DFT results

When CaLaCd2Si2 in Imm2 is calculated with rVV10, the DOS within ~0.4 eV of EF is 0.510 states/eV per atom.
When GaBAs2 in R3m is calculated with DFT-HSE06, the calculated Eg^dir is 1.104 eV.
We ran MS0 on Ta2MoC2Si in I4mm and found that its average volume per atom is 13.3 Å3/atom.
We ran DFT-PBEsol on Ag5Sn in R32 and found that its c33 is 167.8 GPa, its c44 is 30.92 GPa, its Poisson's ratio (Hill) is 0.377, its longitudinal acoustic velocity (polycrystalline average) is 3.757 km s⁻¹, its vt (polycrystal) is 1.670 km s⁻¹ and its θD from elastic constants is 215.7 K.
When In5As4Sb in I-4 (+2.4% shear strain between [001] and [110]) is calculated with DFT-r2SCAN, the strain energy per atom is 1.859 meV atom⁻¹ and the tangential stress is 0.843 GPa.
When GaAl2PAs2 in I-4m2 is calculated with DFT-PBEsol, the c13 is 56.71 GPa, the c33 is 112.9 GPa, the c44 is 54.99 GPa, the Poisson's ratio (Hill) is 0.264, the hardness (Vickers, empirical estimate) is 6.455 GPa and the longitudinal acoustic velocity (polycrystalline average) is 5.895 km s⁻¹.
When Ga6P2As3Sb in P-4m2 (+3% biaxial strain in the (001) plane) is calculated with DFT-HSE06, the strain perpendicular to the (001) plane is -2.606 %.
We ran DFT-r2SCAN on delta′-dititanium nitride in I4_1/amd and found that its enthalpy of formation is -1.45 eV per atom. Experimentally, Ti2N (P42/mnm) has a formation enthalpy of -397.4 kJ/mol (handbook value quoted as experimental).